Calculated properties

Crystal & Space group & System & Method & Remark & Result & observed \\
\hline
Ba6Bi2AsN & Fm-3m & - & r²SCAN+rVV10 & - & volume 39.3 Å^3/atom & - \\
A15 Nb3Os & Pm-3n & - & r²SCAN & - & volume 17.0 Å^3/atom & volume = 16.93 Å³/atom (diffraction) \\
half-Heusler NaMgP & F-43m & - & r²SCAN & - & mass density 2.05 g/cm3; formation energy ΔE_cp relative to the most competing phases 93 meV atom⁻¹; crystal binding energy relative to isolated atoms 2.73 eV atom⁻¹ & - \\
YAu2Si2 & I4/mmm & - & r²SCAN & - & heat of formation -0.60 eV atom⁻¹ & - \\
NaCaSiO3(OH) & P2_1 & - & r²SCAN & - & mass density 2.80 g/cm3; formation energy ΔE_cp relative to the most competing phases -9 meV atom⁻¹; crystal binding energy relative to isolated atoms 5.32 eV atom⁻¹ & - \\
LiMn2O4 & Imma & - & r²SCAN+U & - & calculated direct gap E_g^dir 1.06 eV & LiMn2O4 (Fd-3m): band gap = 1.2 eV \\
K2WO4 & Fd-3m & - & r²SCAN & - & net magnetic moment μ 0.00 Bohr magnetons per atom & - \\
YbAlSi & P-6m2 & - & r²SCAN & - & net magnetic moment μ 0.00 Bohr magnetons per atom & - \\
RbSiI3 & R3m & - & r²SCAN+rVV10 & - & volume 39.7 Å^3/atom & - \\
Eu(OH)I2 & P2_1/m & - & r²SCAN & the magnetic order is undecided & largest atom-resolved magnetic moment 6.29 Bohr magnetons; saturation magnetization 0.52 T; Fermi-level spin polarization magnitude 93 %; magnetic energy difference ΔE = E_other − E_FM (lowest-energy other order) 4 meV per magnetic atom & - \\
Ta2Fe & I4/mcm & non-spin-polarized & r²SCAN & - & bulk modulus B 233 GPa & - \\
TiMn4BeGa2 & I4_1/amd & - & r²SCAN & - & volume 13.4 Å^3/atom & - \\